DFT results

DFT-r2SCAN gives TiTa3Nb2C3 (Cm) (+2% biaxial strain in the (001) plane, other dimensions held) an electronic DOS in a window of about ±0.2 eV centered on the Fermi energy of 0.424 states/eV per atom, an energy relative to the unstrained structure of 19.09 meV/atom and a mean in-plane stress σ∥ (positive = tensile) of 10.52 GPa.

PBE+D3(BJ) predicts that MoSSe (P-6m2) (-1% uniaxial strain along [11-20]) (remark: doubtful) has a conduction-band effective mass of 0.67 m₀.

TPSS gives a two-dimensional structure of ordered In0.75Ga0.25Te (+4.5% biaxial strain in its plane) a conduction-band effective mass of 0.14 m₀.

DFT-PBE gives cubic tellurium (#221) (+2% biaxial strain in the (001) plane, other dimensions held) an electronic DOS in a window of about ±0.2 eV centered on the Fermi energy of 0.603 states/eV per atom, an average band velocity magnitude at EF of 14.79 10⁵ m/s and a mean in-plane stress σ∥ (positive = tensile) of 2.221 GPa.

SevenNet-l3i5 (machine-learned potential) gives LuYO3 (P3m1) a lowest q = 0 optical phonon frequency ν_opt (minus sign if imaginary) of 112.3 cm-1.

DFT (LDA) gives Cs2NaLaCl6 (P4/mmm) (at 8 GPa) a computed E_gap of 3.7 eV.

PBE+D3(BJ) gives KSr2AsBr2 (P-6m2) a Debye temperature ΘD from the average sound velocity of 201.5 K.

DFT-PBE predicts that monoclinic InSc2N3 (#12) has a V/N of 14 Å^3/atom.

DFT-PBEsol predicts that triclinic Si6Ge3CSn2 (#1) (+3% biaxial strain in the (010) plane, other dimensions held) has an average distance from each atom to its closest neighbor of 2.260 angstrom, a shortest center-to-vertex distance in the C coordination polyhedron of 1.984 angstrom and a longest center-to-vertex distance in the C coordination polyhedron of 2.115 angstrom.

As measured, Li (R-3m) has a volume of 21.06 Å³/atom (20 K, diffraction). PET-MAD-S 1.6 (machine-learned potential) predicts that 9R lithium has a V/N of 21 Å^3/atom.

DFT-PBEsol gives monoclinic ordered Sn0.5Si0.5O2 (#3) (-1.6% biaxial strain in the (100) plane) an energy relative to the unstrained structure of 1.404 meV/atom and a mean in-plane stress σ∥ (positive = tensile) of -0.834 GPa.

DFT-PBE gives orthorhombic ZrHf2MoSi8 (#21) a V/N of 16 Å^3/atom.

LDA+SOC gives a two-dimensional structure of NbWS2Se2 (+1.6% biaxial strain in its plane) an electronic DOS in a window of about ±0.2 eV centered on the Fermi energy of 0.475 states/eV per atom.

DFT (LDA) gives β-titanium tribromide (#193) (+1.2% biaxial strain in the (0001) plane) (remark: doubtful) an electronic DOS in a window of about ±0.2 eV centered on the Fermi energy of 0.579 states/eV per atom and a spin polarisation in the vicinity of the Fermi level of 35.07 %.

Measurements on Sr2CrN3 (P-1) at ambient pressure find a volume of 15.60 Å³/atom (173 K, diffraction). DFT-PBEsol gives triclinic Sr2CrN3 (#2) (at 6 GPa) a V/N of 14 Å^3/atom.

DFT-PBE gives orthorhombic Hf3Mo2N5 (#71) a V/N of 11 Å^3/atom.

WC predicts that a sheet of PtSSe (remark: doubtful) has an ionization potential (IP) of 6.3 eV.

DFT-PBEsol predicts that trigonal SnSi2Ge3 (#156) (+1% biaxial strain in the (0001) plane) has a V/N of 24 Å^3/atom.

DFT-r2SCAN predicts that trigonal SrAl2Si2 (#164) (remark: without LO-TO splitting) has a top zone-centre optical mode of 374 cm-1.

DFT-PBEsol predicts that rhombohedral Fe2Co3Ni3 (#166) has a magnetic moment per atom of 1.5 μB/atom.

DFT-PBEsol predicts that Ga2NAs (Pm) has an average nearest-neighbor distance at the 4-coordinate As site of 2.381 angstrom.

DFT-PBEsol gives tetragonal ordered CsGeCl1.5Br1.5 (#115) a hole effective mass (harmonic mean over directions) of 0.086 m₀.

PET-OMat-S (machine-learned potential) gives Mn6Mg2CN (P4/mmm) (remark: without LO-TO splitting) a top zone-centre optical mode of 652 cm-1.

Experiment gives unstrained TiO2 (anatase, I41/amd) a smallest direct gap of 3.5 eV. HSEsol gives tetragonal titanium dioxide (#137) (on the lattice of ZrO2) a computed minimum direct band gap of 3.473 eV.